DFT results

formula & symmetry & case & observed & theory & remark & result \\
\hline
monoclinic K₂SbNbO₆ & Pm, No. 6 & under +3% shear between [100] and [010] & - & DFT-PBEsol & doubtful: it relaxed to a cell whose proportions differ from the given one's by over 8% & mean electron effective mass 0.25 m_e \\
trigonal SiC & P3m1, No. 156 & biaxially strained by -1.5% in the (0001) plane & - & EDIP (force field) & - & energy relative to the unstrained cell 7.609 meV/atom; mean in-plane stress, positive in tension -7.974 GPa \\
bridgmanite (MgSiO3) & Pnma & - & volume 8.14 Å³/atom (298 K, diffraction) & rigid-ion Morse (force field) & - & volume 9 Å³/atom \\
Cs2LiScCl6 & R-3m & - & - & DFT-HSE06 & - & theoretical band gap 5.5 eV \\
trigonal Ge₃S₂Se & P-3m1, No. 164 & - & - & GW (G₀W₀@PBE) & doubtful: the gap is so narrow that the bands may be crossed or inverted & theoretical band gap 0.1 eV \\
δ-MoN & P63mc & -3% uniaxial strain along [1-100] & unstrained MoN (P63mc): volume 10.01 Å³/atom (diffraction) & DFT-r2SCAN & - & volume 10 Å³/atom \\
hexagonal BN & P6₃/mmc, No. 194 & biaxially strained by +2% in the (0001) plane & - & vdW-DF-cx & - & energy relative to the unstrained cell 22.48 meV/atom; mean in-plane stress, positive in tension 19.78 GPa \\
HfSSe & P3m1 & -0.5% biaxial strain in the (0001) plane & - & PBE+D3(BJ) & - & lattice constant a 3.638 Å; lattice constant c 5.936 Å; density 7.067 g/cm³; mean distance to the nearest neighbour 2.575 Å; shortest distance from Se to its first shell of neighbours 2.664 Å; longest distance from Se to its first shell of neighbours 2.664 Å \\
orthorhombic WNb₃O₈ & Pmmm, No. 47 & - & - & DFT-PBE & - & volume 12 Å³/atom \\
ZnMn & Pm-3m & - & - & DFT-PBEsol & - & theoretical band gap 0.0 eV \\
Ag2YPS4 & C2/m & - & - & PET-OMAD-S (machine-learned potential) & - & bulk modulus 77 GPa \\
Ru6Ir & P-3m1 & - & - & SevenNet-0 (machine-learned potential) & - & lowest optical phonon at the zone centre (negative if imaginary) 16.98 cm⁻¹ \\